DFT results

CuGaSeTe (Cc) by GGA-PBE => atomic volume 25.4 Å³ per atom
Ni₂Pt₂GeSi₃ (Pm, no. 6) by GGA-PBE => atomic volume 14.3 Å³ per atom
Ba₂HfZrSO₅ (Imma, no. 74) by GGA-PBE => atomic volume 16.7 Å³ per atom
NiPb₃P₄ (I-42m, no. 121) by GGA-PBE => atomic volume 26.1 Å³ per atom
InGaAl₄N₆ (Cm, no. 8) by PBE+D3 => atomic volume 11.5 Å³ per atom
RhPd (R-3m, no. 166) by PET-OMat-S (machine-learned potential) => atomic volume 14.6 Å³ per atom
In₃AlN₄ (Cm, no. 8) by GFN1-xTB (tight binding) => atomic volume 16.1 Å³ per atom
KGa₃ (Fm-3m, no. 225) by GGA-PBEsol => atomic volume 21.4 Å³ per atom; vs observed: KGa3 (I-4m2): volume = 24.30 Å³/atom (diffraction)
Li7Mg (Im-3m) by PET-MAD-S 1.6 (machine-learned potential) => atomic volume 21.1 Å³ per atom
InGaSbP (I2₁2₁2₁, no. 24) by PET-MAD-S 1.6 (machine-learned potential) => atomic volume 27.0 Å³ per atom
WFeCo2P2 (Pmn21) by GGA-PBEsol => atomic volume 11.2 Å³ per atom
Hf₅ZrN₄ (Pm, no. 6) by r²SCAN => atomic volume 13.9 Å³ per atom
AgCu₆ (C2/m, no. 12) by GGA-PBEsol => atomic volume 12.2 Å³ per atom
In₂As₃Sc₃N₈ (Pm, no. 6) by r²SCAN => atomic volume 15.2 Å³ per atom
W₂Se₃S (Cm, no. 8) by PBE+D3(BJ) => atomic volume 19.3 Å³ per atom
HfZrTi₂O₈ (P2, no. 3) by GGA-PBEsol => atomic volume 12.7 Å³ per atom
ZnInGaTe₄ (I-4, no. 82) by PET-OMAD-S (machine-learned potential) => atomic volume 31.0 Å³ per atom
Mo by r2SCAN+D3(BJ)-ATM => atomic volume 15.5 Å³ per atom; vs observed: volume = 15.57 Å³/atom (diffraction)
LuScAl₂O₆ (P-3m1, no. 164) by MACE-MPA-0 (machine-learned potential) => atomic volume 11.0 Å³ per atom
AgIn (Pm) by LDA => atomic volume 19.5 Å³ per atom
Pd3PtHg2Te6 (C2/m) by GGA-PBEsol => atomic volume 24.0 Å³ per atom
NbN (I4₁md, no. 109) by AM05 => atomic volume 10.7 Å³ per atom; vs observed: NbN (Fm-3m): volume = 10.57 Å³/atom (diffraction)
AgAuHgSiTe₄ (I-4, no. 82) by LDA => atomic volume 29.4 Å³ per atom
Al₂TaNbO₈ (Cm, no. 8) by r2SCAN+rVV10 => atomic volume 11.8 Å³ per atom
Hf₂ZrSnS₈ (C2/m, no. 12) by PET-MAD-S 1.6 (machine-learned potential) => atomic volume 23.5 Å³ per atom
PbSiGe₂ (P3m1, no. 156) by GGA-PBEsol => atomic volume 25.8 Å³ per atom
Pb4SiGe7 (P3m1) by PET-OMat-S (machine-learned potential) => atomic volume 29.8 Å³ per atom
TaMo2 (Fmmm) by MACE-MPA-0 (machine-learned potential) => atomic volume 16.5 Å³ per atom
rock-salt LiCl (Fm-3m, no. 225) by PET-MAD-S 1.6 (machine-learned potential) => atomic volume 16.8 Å³ per atom; vs observed: volume = 17.00 Å³/atom (diffraction)
Ca2NI (R-3m) by MACE-MPA-0 (machine-learned potential) => atomic volume 23.1 Å³ per atom
beta-GaS by PBE+D3(BJ) => atomic volume 21.5 Å³ per atom; vs observed: volume = 21.57 Å³/atom (diffraction)
BN (P-6m2, no. 187) by LDA => atomic volume 8.5 Å³ per atom; vs observed: BN (F-43m): volume = 5.91 Å³/atom (diffraction)